DFT results

In the lab, Pd (Fm-3m) shows a shear modulus of 44 GPa (fcc), a Young's modulus of 112 GPa, a C11 of 227.1 GPa (fcc, 298 K) and a C12 of 176 GPa (cubic, single crystal, 298 K, adiabatic).
Task: estimate the GGA-PBE result for palladium.
Answer: density of states within about 0.2 eV of the Fermi energy 2.254 states/eV per atom, Fermi-surface average of vF 2.720 10⁵ m/s, G_Hill 48.69 GPa, E_VRH 133.0 GPa, elastic modulus C11 200.9 GPa and elastic modulus C12 148.2 GPa

Task: estimate the vdW-DF-C09 result for Pb2Ti2P3Cl3 in P-6m2, no. 187 (under 0.5 GPa pressure).
Answer: density of states within about 0.2 eV of the Fermi energy 0.390 states/eV per atom

When unstrained NiO (rock salt, Fm-3m) is measured, the ordered moment is 2 μB (for Ni).
Q: What does LDA (VWN) give for rock-salt nickelous oxide ((001)-plane biaxial strain: +1.5%) (remark: not the ground state)?
A: The density of states within about 0.2 eV of the Fermi energy is 0.974 states/eV per atom, the Fermi-surface average of vF is 4.041 10⁵ m/s and the maximum spin magnetic moment on a single atom is 0.000 μ_B.

Q: What does GGA-PBEsol give for Ag4In in P-6m2, no. 187?
A: The density of states within about 0.2 eV of the Fermi energy is 0.249 states/eV per atom.

Task: estimate the GGA-PBE result for TaNb3C4 in P-6m2 (+1.6% biaxial strain in the (0001) plane) (remark: doubtful).
Answer: density of states within about 0.2 eV of the Fermi energy 0.472 states/eV per atom and strain-induced change in total energy 10.72 meV per atom

Q: What does GGA-PBEsol give for TiZr2NbSi4 in Pmmm (+2.4% biaxial strain in the (001) plane, other dimensions held)?
A: The density of states within about 0.2 eV of the Fermi energy is 0.541 states/eV per atom, the strain-induced change in total energy is 14.86 meV per atom and the mean in-plane stress σ∥ (positive = tensile) is 6.054 GPa.

Q: What does r²SCAN give for Pb2SbTaO6 in P4/mmm, no. 123?
A: The density of states within about 0.2 eV of the Fermi energy is 0.183 states/eV per atom.

When Co (Fm-3m) is measured, the Young's modulus is 199.7 GPa (β (fcc), 298 K) and the C11 is 225 GPa (298 K). When Co (P63/mmc) is measured, the shear modulus is 75 GPa.
Task: estimate the GGA-PBEsol result for cobalt metal in Fm-3m, no. 225.
Answer: density of states within about 0.2 eV of the Fermi energy 1.141 states/eV per atom, Fermi-surface average of vF 3.757 10⁵ m/s, spin polarization near EF -73.02 %, G_Hill 116.4 GPa, E_VRH 301.0 GPa and elastic modulus C11 332.9 GPa

Task: estimate the GGA-PBE result for Pb3Si in R3m.
Answer: density of states within about 0.2 eV of the Fermi energy 0.297 states/eV per atom

Task: estimate the r²SCAN result for RuCo2Si3 in P4/mmm.
Answer: density of states within about 0.2 eV of the Fermi energy 0.471 states/eV per atom

Q: What does LAK give for La2RuAlO6 in P4/mmm, no. 123?
A: The density of states within about 0.2 eV of the Fermi energy is 0.250 states/eV per atom.

Q: What does GGA-PBEsol give for titanium(III) nitride (+1.8% shear deformation between [110] and [001])?
A: The density of states within about 0.2 eV of the Fermi energy is 0.419 states/eV per atom and the Fermi-surface average of vF is 7.072 10⁵ m/s.

Q: What does GGA-PBE give for delta′-dititanium nitride in I4_1/amd, no. 141 ((001)-plane biaxial strain: +1.5%)?
A: The density of states within about 0.2 eV of the Fermi energy is 0.484 states/eV per atom, the strain-induced change in total energy is 7.401 meV per atom and the mean in-plane stress σ∥ (positive = tensile) is 6.048 GPa.

Q: What does LDA (VWN) give for L10 AuAg in P4/mmm, no. 123 ((100)-plane biaxial strain: +0.5%)?
A: The density of states within about 0.2 eV of the Fermi energy is 0.249 states/eV per atom and the Fermi-surface average of vF is 11.39 10⁵ m/s.

Q: What does GGA-PBE give for A15 Cr3Ir (remark: doubtful)?
A: The density of states within about 0.2 eV of the Fermi energy is 1.528 states/eV per atom.

Task: estimate the SCAN result for Sr2RuNbO6 in P4/mmm, no. 123 ((001)-plane biaxial strain: +3%).
Answer: density of states within about 0.2 eV of the Fermi energy 0.508 states/eV per atom and maximum spin magnetic moment on a single atom 0.001 μ_B

Q: What does r²SCAN give for TaGe in F-43m?
A: The density of states within about 0.2 eV of the Fermi energy is 0.704 states/eV per atom and the Fermi-surface average of vF is 4.243 10⁵ m/s.

Task: estimate the GGA-PBE result for Pd4GeSi3 in Pm, no. 6.
Answer: density of states within about 0.2 eV of the Fermi energy 0.267 states/eV per atom

Task: estimate the GGA-PBEsol result for ScNbS4 in P2/m (+2.25% biaxial strain in the (100) plane).
Answer: density of states within about 0.2 eV of the Fermi energy 0.127 states/eV per atom

Task: estimate the LDA result for MnP-type WP in Pnma (+0.5% uniaxial strain along [100]).
Answer: density of states within about 0.2 eV of the Fermi energy 0.424 states/eV per atom

Q: What does RPBE give for AuIn2 in I4/mmm, no. 139?
A: The density of states within about 0.2 eV of the Fermi energy is 0.395 states/eV per atom and the Fermi-surface average of vF is 12.27 10⁵ m/s.

Q: What does GGA-PBEsol give for RhCo3 in P-6m2, no. 187?
A: The density of states within about 0.2 eV of the Fermi energy is 0.993 states/eV per atom, the Fermi-surface average of vF is 3.264 10⁵ m/s, the spin polarization near EF is -36.18 % and the maximum spin magnetic moment on a single atom is 1.825 μ_B.

Q: What does GGA-PBEsol give for Na2Zn3GeAs4 in C222, no. 21 (remark: doubtful)?
A: The density of states within about 0.2 eV of the Fermi energy is 0.147 states/eV per atom.

Task: estimate the GGA-PBE result for BaAl4 in I4/mmm, no. 139 ((001)-plane biaxial strain: +4.5%).
Answer: density of states within about 0.2 eV of the Fermi energy 0.346 states/eV per atom